Computed values

When B2S2O9 (C2) is calculated with r2SCAN+rVV10, the compression modulus is 42 GPa. We ran r2SCAN meta-GGA on ZrNi4In (F-43m) and found that its compression modulus is 180 GPa. When U3O8 (C2/m) is calculated with r2SCAN+U, the compression modulus is 97 GPa. We ran r2SCAN meta-GGA on Sc2Mg3Ni2 (Cmmm) and found that its compression modulus is 59 GPa. We ran r2SCAN+rVV10 on Tl2CdSnSe4 (I-42m) and found that its compression modulus is 31 GPa. When rock-salt VC is calculated with DFT (PBE), the compression modulus is 308 GPa. We ran DFT (PBE) on GdCo2Si2 (I4/mmm) and found that its compression modulus is 141 GPa. When NaBaTa2O6 (P4/mmm) is calculated with r2SCAN meta-GGA, the compression modulus is 203 GPa. We ran r2SCAN meta-GGA on CrB-type LuGa and found that its compression modulus is 79 GPa. When Ca2ScAlO5 (Cc) is calculated with r2SCAN meta-GGA, the compression modulus is 128 GPa. When epsilon-FeSi-type NiSi is calculated with r2SCAN meta-GGA, the compression modulus is 203 GPa. Experiment gives NiSi (P213) a bulk modulus of 161 GPa (powder, diamond anvil cell XRD at room temperature). We ran r2SCAN+rVV10 on AgSbTe (Pnma) and found that its compression modulus is 41 GPa. We ran DFT (PBE) on L12 ScRh3 and found that its compression modulus is 188 GPa. We ran r2SCAN meta-GGA on RuOsIr2 (R-3) and found that its compression modulus is 383 GPa. We ran r2SCAN meta-GGA on SrSi7P10 (P1) and found that its compression modulus is 59 GPa. When LaYB4C4 (P4/m) is calculated with r2SCAN meta-GGA, the compression modulus is 175 GPa. When CaAu3Ge (P4/nmm) is calculated with r2SCAN meta-GGA, the compression modulus is 87 GPa. We ran r2SCAN meta-GGA on Gd2IrGe (Amm2) and found that its compression modulus is 96 GPa. When GdRhH2 (P4/mmm) is calculated with r2SCAN meta-GGA, the compression modulus is 121 GPa. We ran r2SCAN meta-GGA on Na2ZnH4 (I-4) and found that its compression modulus is 15 GPa. We ran DFT (PBE) on La3B12O2 (I4/mmm) and found that its compression modulus is 153 GPa. We ran r2SCAN meta-GGA on LuGe (Pnma) and found that its compression modulus is 92 GPa. When UWB4 (Cmmm) is calculated with r2SCAN meta-GGA, the compression modulus is 240 GPa. We ran r2SCAN meta-GGA on Tc2MnB3 (Cmcm) and found that its compression modulus is 293 GPa. When RbMn3CrO8 (R-3m) is calculated with r2SCAN+rVV10, the compression modulus is 61 GPa. When KPt2Au3 (P6/mmm) is calculated with r2SCAN meta-GGA, the compression modulus is 101 GPa. We ran DFT (PBE) on TiO (P-62m) and found that its compression modulus is 215 GPa. We ran DFT (PBE) on W2Ru5SnB2 (Cmmm) and found that its compression modulus is 253 GPa. We ran r2SCAN meta-GGA on scheelite-type NaCeMo2O8 (I-4) and found that its compression modulus is 72 GPa. When Mg6As2O11 (P-1) is calculated with DFT (PBE), the compression modulus is 119 GPa. We ran DFT (PBE) on EuSiN2 (P21/c) and found that its compression modulus is 96 GPa. When CrVO4-type InPO4 (Cmcm) is calculated with r2SCAN+rVV10, the compression modulus is 104 GPa. When it is measured, the bulk modulus is 97 GPa (powder, synchrotron XRD in a diamond anvil cell).